Calculated properties

Compound  Symmetry  Case  Theory  Remark  Result  experiment
Pb3MgSnSe5  R-3m  R-3m order with 33% unlike pairs  r²SCAN  -  heat of formation -0.75 eV per atom  -
Ti3NbAl8  Cm  -1% uniaxial strain along [010]  r²SCAN  -  largest Ti–ligand distance in the first coordination shell 3.045 Å; mean transverse strain ε_trans 0.265 %  -
rhombohedral CaAgTeBr  R-3m, rhombohedral  -  rMS-RPBEl  doubtful: it includes the strain energy of another functional's geometry  heat of formation -1.20 eV per atom  -
Pt2CoRu5Al8  I4/mmm  +2% biaxial strain in the (100) plane  r²SCAN  -  computed band-gap energy 0.00 eV  -
α-Mg2V2O7  -  -1% strain applied along the [010] axis  PET-OMAD-S (machine-learned potential)  without LO-TO splitting  ω_max(Γ) 985 cm-1  -
triclinic C22H24S2  P-1, triclinic  -  HSE06+D3  -  electron effective mass 4.16 m0  -
tetragonal ScCrC2  P4/nmm, tetragonal  -  PET-OMat-S (machine-learned potential)  -  heat of formation -0.30 eV per atom  -
cubic Co7Al  Fm-3m, cubic  -  GGA-PBEsol  -  heat of formation -0.07 eV per atom  -
S  Pnnm  +1.5% biaxial strain in the (001) plane  GW (G₀W₀@r²SCAN)  -  computed band-gap energy 3.75 eV  unstrained S (Fddd): band gap 2.6 eV (300 K)
NiCo2Cu2Al  Imm2  -  GGA-PBEsol  -  V/N 11.3 Å³/atom  -
2H-YCuO2  -  +2.4% biaxial strain parallel to (10-10)  GGA-PBEsol  -  V/N 15.5 Å³/atom  -
tetragonal Lu2Mn2O3Se2  I4/mmm, tetragonal  same cell size and shape as Lu2Fe2O3Se2  r²SCAN  -  electronic DOS in a window of about ±0.2 eV centered on the Fermi energy 0.179 states/eV per atom; spin polarization P close to the Fermi level 54.73 %; highest spin moment of any atom 4.302 Bohr magnetons  -
monoclinic Ti5TeS3  Cm, monoclinic  -  PET-MAD-S 1.6 (machine-learned potential)  -  shear modulus (VRH average) 51.63 GPa; aggregate Young's modulus Y (VRH) 130.1 GPa; Voigt-Reuss-Hill Poisson ratio ν_VRH 0.260; isotropic aggregate V_P 5.698 km s⁻¹; polycrystalline shear wave velocity 3.246 km s⁻¹; Debye temperature from elastic constants 414.2 K  -
tetragonal Co3Bi  I4/mmm, tetragonal  -  r²SCAN  -  magnetic moment 1.19 Bohr magnetons per atom  -
orthorhombic MgGeO3  Pbca, orthorhombic  -2.25% biaxial strain parallel to (001)  GGA-PBEsol  without LO-TO splitting  ω_max(Γ) 904 cm-1  unstrained MgGeO3 (Pbca): highest zone-centre phonon 903 cm⁻¹ (powder, micro-Raman spectroscopy)
monoclinic RuO2  C2/m, monoclinic  -  r²SCAN  -  shortest O–X distance (X in the first shell) 1.911 Å; largest O–ligand distance in the first coordination shell 1.998 Å  -